Calculated properties

[r2SCAN] WO2 (P21/c): cell volume per atom = 10.0 Å^3/atom [experiment: volume = 11.09 Å³/atom (diffraction)]
[HSE06@PBE] In6Se5S, sheet, +1.2% biaxial strain in its plane (remark: doubtful): E_vac − E_VBM = 6.46 eV
[WC] Sn3STe2 (P-3m1): cell volume per atom = 29.0 Å^3/atom
[LDA+U] GdPtHgCd (F-43m), +2.4% uniaxial strain along [111]: magnetic moment per atom = 1.81 μ_B/atom